First-principles data

Calculations on MnCuZn6 (P4/mmm) (-1% biaxial strain in the (001) plane) with r²SCAN (remark: doubtful) yield an energy difference ΔE with respect to the unstrained lattice of 0.443 meV per atom. With r²SCAN, we obtain for LaIrGa3 (Fmm2, #42) a V/N of 19.9 Å3/atom. Calculations on In4GeS3 (I4/mmm, #139) (+1% [100] uniaxial strain) with PET-OMat-S (machine-learned potential) (remark: without LO-TO splitting) yield an ω_max(Γ) of 199 cm⁻¹. Calculations on RaBa2Se3 (P-3m1, #164) with HSE06 yield a lattice parameter a of 4.736 Å, a c-axis length of 11.61 Å, a mass per unit volume of 5.431 g/cc, an average distance from each atom to its closest neighbor of 3.339 Å and an average bond length from Ba to its 6 closest atoms of 3.329 Å. Calculations on RbNaTl2Si2 (P4mm, #99) with PET-OMat-S (machine-learned potential) yield a Voigt–Reuss–Hill shear modulus of 7.26 GPa, a Hill Young's modulus EH of 18.93 GPa, a single-crystal elastic constant C11 of 36.34 GPa, a single-crystal elastic constant C12 of 22.24 GPa, a single-crystal elastic constant C13 of 11.23 GPa and a single-crystal elastic constant C33 of 12.72 GPa. With SevenNet-0 (machine-learned potential), we obtain for MgSnPAs (Cc, #9) an enthalpy of formation of -0.33 eV/atom. With HSE06, we obtain for TaNi5 (F-43m, #216) a near-Fermi-level density of states (DOS, window half-width ≈ 0.2 eV) of 0.435 states/eV per atom, a Voigt–Reuss–Hill shear modulus of 113.7 GPa, a Hill Young's modulus EH of 294.4 GPa, a single-crystal elastic constant C11 of 375.6 GPa, a single-crystal elastic constant C12 of 171.1 GPa and a single-crystal elastic constant C44 of 122.0 GPa. With HSE12, we obtain for D019 Fe3Sn (P6_3/mmc, #194) (-0.5% [1-100] uniaxial strain) a near-Fermi-level density of states (DOS, window half-width ≈ 0.2 eV) of 0.267 states/eV per atom, a spin polarisation of the electronic states near the Fermi level of -18.19 % and a maximum site-projected spin moment of 3.165 Bohr magnetons. In the lab, unstrained Fe3Sn (P63/mmc) shows an ordered moment of 2.27 μB (single crystal, for Fe, 2 K, SQUID saturation magnetisation per Fe). Calculations on A-type Ac2O3 (at a pressure of 8 GPa) with r²SCAN (remark: without LO-TO splitting) yield an ω_max(Γ) of 441 cm⁻¹. With r²SCAN, we obtain for In4NPAs2 (P3m1, #156) (+3% biaxial (10-10) strain at constant perpendicular cell length) an average distance from each atom to its closest neighbor of 2.469 Å, a distance from indium to the closest atom in its first coordination shell of 2.193 Å and a first-shell In bond distance (max.) of 2.726 Å. With HSE06, we obtain for Ba2CaH6 (Fm-3m) an enthalpy of formation of -0.40 eV/atom. Calculations on Mn2FeGe (F-43m, #216) with LDA (remark: doubtful) yield a net spin moment of 0.51 Bohr magnetons per atom.